Simulation summary

[DFT-r2SCAN] antiperovskite Co3CuN, (100) face: surface energy per unit area = 2.02 J m⁻²
[DFT-r2SCAN] Ti7Mn8Ga (space group R3m): maximum local magnetic moment = 3.67 μ_B, magnetization = 0.36 T, abs(P(E_F)) = 43 %
[DFT-PBEsol] V2Pd7Te2 (space group Amm2): G = 40 GPa, elastic modulus = 110 GPa
[DFT-r2SCAN] TaAu2 (space group P4/nmm), spin-unpolarized: D_calc = 18.10 g/cm^3, crystal binding energy relative to isolated atoms = 5.03 eV per atom, total DOS at the Fermi energy = 0.351 per eV per atom
[DFT-PBEsol] NaMgTiTaO6 (space group P21): net magnetization = 0.00 Bohr magnetons per atom
[DFT-r2SCAN] NbMn3C (space group P4/nmm): bulk modulus B_0 = 123 GPa
[r2SCAN+U fit to orders] cobalt pyrovanadate (space group Fdd2), transition: Néel: θ_CW (fit to energies of magnetic configurations) = 23 K
[DFT-r2SCAN] MoCrC (space group Pna21): G = 130 GPa, elastic modulus = 323 GPa
[DFT-r2SCAN] GeNbO (space group I4/mmm): enthalpy of formation = -1.16 eV per atom
[r2SCAN+rVV10] Pb2F3 (space group P-3): enthalpy of formation = -2.29 eV per atom
[r2SCAN+U] Y2Ni2O5 (space group Cmcm): net magnetization = 0.00 Bohr magnetons per atom
[DFT-r2SCAN] FeO3 (space group Pm-3m): net magnetization = 1.12 Bohr magnetons per atom
[r2SCAN+rVV10] zirconium tetrafluoride (space group I41/amd): volume per atom = 11.9 A^3/atom; vs experiment: ZrF4 (P42/m): volume 12.04 Å³/atom (293 K, diffraction)
[DFT-r2SCAN] eskolaite (chromia): volume per atom = 9.6 A^3/atom; vs experiment: volume 9.64 Å³/atom (diffraction)
[r2SCAN+rVV10] Cr2Bi3 (space group Pm): calculated electronic band gap = 0.00 eV
[r2SCAN+U] CuCdO2 (space group I41/amd): maximum local magnetic moment = 0.65 μ_B, magnetization = 0.00 T, FM stabilisation energy against the most favourable competing order = -20.3 meV per magnetic atom
[r2SCAN+rVV10] Mo2Te3 (space group P-1): D_calc = 7.20 g/cm^3, decomposition energy ΔE_d (compound minus competing phases) = 32 meV per atom, crystal binding energy relative to isolated atoms = 4.17 eV per atom, total DOS at the Fermi energy = 0.45 per eV per atom
[DFT-r2SCAN] Ta2W2C3 (space group R-3m): bulk modulus B_0 = 327 GPa
[DFT-r2SCAN] Bi2Cd5O8 (space group I4/mmm): G = 54 GPa, elastic modulus = 142 GPa
[DFT-r2SCAN] ZrNb3Fe8 (space group P-4m2): G = 90 GPa, elastic modulus = 229 GPa
[r2SCAN+rVV10] In2CrTe6 (space group C2/c): enthalpy of formation = -0.30 eV per atom
[DFT-r2SCAN] CuIn2GeO6 (space group Amm2): D_calc = 6.66 g/cm^3, decomposition energy ΔE_d (compound minus competing phases) = 36 meV per atom, crystal binding energy relative to isolated atoms = 4.56 eV per atom, total DOS at the Fermi energy = 0.05 per eV per atom
[r2SCAN+U+rVV10] Cu2OF2 (space group C2/c): net magnetization = 0.00 Bohr magnetons per atom
[DFT-PBEsol] CuAl2-type iron digermanide: volume per atom = 13.7 A^3/atom